First-principles data

Q: What does DFT-PBEsol give for BAl3P2As2 in Pmm2?
A: The calculated minimum direct energy gap is 0.571 eV.

Task: estimate the DFT (LDA) result for ordered Cd0.5Zn0.5Ga2O4 in F-43m (-3.6% biaxial strain in the (110) plane, other dimensions held).
Answer: calculated minimum direct energy gap 2.322 eV

Q: What does DFT-PBE give for RuCo5Ni in Cm?
A: The calculated bandgap energy is 0.00 eV.

Q: What does DFT (r2SCAN) give for PdPtSi2 in Pmn21 (+3% biaxial strain in the (001) plane, other dimensions held)?
A: The average nearest-neighbour interatomic distance is 2.443 Å, the min. Pd–1NN distance is 2.428 Å and the distance from Pd to its farthest first-shell neighbor is 2.982 Å.

Task: estimate the DFT-PBE result for Cu.
Answer: D_calc 8.789 g/cc, average nearest-neighbour interatomic distance 2.570 Å, a 3.635 Å and ⟨d⟩ from the Cu site to its 12 NNs 2.570 Å
Measurements on Cu (Fm-3m) find a density of 8960 kg/m³, or 8.96 g/cm³ (at STP) and a = 3.61 Å (cubic).

Q: What does DFT (r2SCAN) give for BeSnP2 in I-42d?
A: The calculated bandgap energy is 1.11 eV.

Task: estimate the DFT (r2SCAN) result for Sc2O3 in R-3c (-1% uniaxial strain along [1-100]).
Answer: strain energy per atom 0.874 meV atom⁻¹ and uniaxial stress (+ tensile, − compressive) -2.399 GPa

Q: What does DFT (r2SCAN) give for YLuSi2O7 in C2?
A: The E_form is -3.54 eV atom⁻¹.

Q: What does DFT (LDA) give for Al2AsSb in P-4m2?
A: The direction-averaged hole mass mh (harmonic mean) is 0.159 m₀.

Q: What does GFN1-xTB (tight binding) give for Si8CGe7 in Amm2 (+1% uniaxial strain along [100])?
A: The strain energy per atom is 0.723 meV atom⁻¹ and the uniaxial stress (+ tensile, − compressive) is 1.082 GPa.

Task: estimate the DFT (r2SCAN) result for BiOBr in Pnma (+0.75% biaxial strain in the (001) plane) (remark: without LO-TO splitting).
Answer: highest optical phonon frequency at Γ 500 cm⁻¹

Task: estimate the rev-vdW-DF2 result for ZnGeO2 in Cmc21 (at 1.5 GPa).
Answer: a 4.279 Å, cell length b 4.718 Å, lattice constant c 9.287 Å, D_calc 6.023 g/cc, average nearest-neighbour interatomic distance 1.909 Å and min. Ge–1NN distance 1.857 Å

Q: What does HSE06@PBE give for ordered Sn0.75Si0.25O2 in P2/m (at 5 GPa)?
A: The calculated bandgap energy is 3.57 eV.

Task: estimate the DFT-PBE result for WO3 in Cmcm (+4.5% shear strain between [001] and [100]).
Answer: distance from O to its farthest first-shell neighbor 1.911 Å

Task: estimate the DFT (r2SCAN) result for Au2CuSn3 in Cm (remark: doubtful).
Answer: N(E) within ~0.4 eV of EF 0.360 states/eV per atom

Task: estimate the DFT-PBEsol result for chalcopyrite CuGaSe2 in I-42d (at 4 GPa).
Answer: a 5.499 Å, lattice constant c 10.94 Å, D_calc 5.849 g/cc, average nearest-neighbour interatomic distance 2.362 Å, min. Ga–1NN distance 2.408 Å and distance from Ga to its farthest first-shell neighbor 2.408 Å
As measured, CuGaSe2 (I-42d) at ambient pressure has a = 5.618 Å. As measured, CuGaSe2 (chalcopyrite, I-42d) at ambient pressure has a density of 5.57 g/cm³ (X-ray density, X-ray diffraction).